Compound	Space group	System	Functional	Remark	Result	experimental value
CaZn2	Imma, no. 74	-	rVV10	-	shear modulus (isotropic average) 21.9 GPa; isotropic modulus of elasticity E 56.5 GPa; polycrystalline Poisson's ratio ν 0.291; C11 96.8 GPa; C12 18.2 GPa; C13 37.4 GPa	-
orpiment (As2S3)	-	geometry optimized at the r²SCAN+rVV10 level	HSE06 with spin-orbit coupling	-	calculated minimum direct band gap 2.93 eV	As2S3 (phase not stated): smallest direct gap 2.9 eV (single crystal, optical absorption and reflectivity)
double perovskite Ba2EuSbO6	-	geometry optimized at the r²SCAN+rVV10 level	HSE06	on the structure from r²SCAN+rVV10	ε_inf 3.89	-
Na3Li(SO4)2·6H2O	R3c, no. 161	-	PBEsol	-	E_f -1.46 eV/atom	-
spinel LiTi2O4	Fd-3m, no. 227	-	RPBE	-	E_f -2.70 eV/atom	-
zinc-blende BN	-	-	B3LYP	-	E_f -1.22 eV/atom	formation enthalpy -266.9 kJ/mol (powder, 298.15 K, fluorine bomb calorimetry)
Pb3Bi2S6	Cmcm, no. 63	-	MS2	-	length of lattice vector a 4.083 angstrom; cell length b 13.400 angstrom; cell parameter along the c axis 20.706 angstrom	a = 4.09, b = 13.58, c = 20.51 Å (diffraction, on the paper's own axes)
spinel CdIn2O4	Fd-3m	-	r²SCAN+D3	-	E_f -1.73 eV/atom	-